{"compound": "Hf3NbC4", "space_group": "Pmmm, orthorhombic", "method": "GGA-PBEsol", "calculated band gap [eV]": 0.0}
{"compound": "Cs2Rb4OTe2", "space_group": "C2/m, monoclinic", "method": "GGA-PBEsol", "B0 [GPa]": 15}
{"compound": "Ra4AsP3H4", "space_group": "R3m, rhombohedral", "method": "GGA-PBEsol", "E_form [eV atom⁻¹]": -0.7}
{"compound": "MgLa2Y", "space_group": "P4mm, tetragonal", "method": "r²SCAN", "unit-cell parameter a [Å]": 3.779, "lattice parameter c [Å]": 9.191, "ρ_calc [g cm⁻³]": 4.947, "mean nearest-neighbour distance [Å]": 3.426, "shortest Y–neighbor distance in the first coordination shell [Å]": 3.292, "longest Y bond length in the first coordination shell [Å]": 3.779}
{"compound": "K2RbYI6", "space_group": "R3, rhombohedral", "method": "SevenNet-l3i5 (machine-learned potential)", "E_form [eV atom⁻¹]": -1.6}
{"compound": "Zn2Y", "space_group": "P6/mmm", "method": "GGA-PBEsol", "C13 [GPa]": 51.78, "C33 [GPa]": 89.04, "C44 [GPa]": 44.18, "free-carrier plasma energy averaged over all directions [eV]": 5.280, "ħω_p,ab [eV]": 4.660, "ħω_p,c [eV]": 6.341}
{"compound": "IrPb", "space_group": "Cmcm", "method": "DFT-LDA", "volume [Å^3/atom]": 20, "measured": "IrPb (P63/mmc): volume 19.21 Å³/atom (diffraction)"}
{"compound": "Si3Ge5", "space_group": "R3m", "method": "GGA-PBEsol", "E_form [eV atom⁻¹]": 0.0}
{"compound": "ScAuO2", "space_group": "R-3m", "method": "r²SCAN", "ρ_calc [g cm⁻³]": 8.181, "mean nearest-neighbour distance [Å]": 2.066, "unit-cell parameter a [Å]": 3.245, "lattice parameter c [Å]": 18.29, "average distance from the Au site to its 2 nearest neighbors [Å]": 2.046}
{"compound": "CuScS2", "space_group": "I-42d, tetragonal", "system": "+2.25% shear deformation between [001] and [110]", "method": "HSE", "calculated band gap [eV]": 2.2, "measured": "unstrained CuScS2 (P3m1): band gap 1.8 eV (optical absorption)"}
{"compound": "ordered BaLaCuS2Te0.5Se0.5", "space_group": "Amm2, orthorhombic", "method": "PBEsol+D3", "remark": "doubtful: the cell and its end members may not have kept one structure", "alloy formation enthalpy from the Cmcm parent compounds BaLaCuS2Se and BaLaCuS2Te [meV atom⁻¹]": 5.026}
{"compound": "LiTaIrGa", "space_group": "F-43m, cubic", "method": "r²SCAN", "calculated band gap [eV]": 1.1}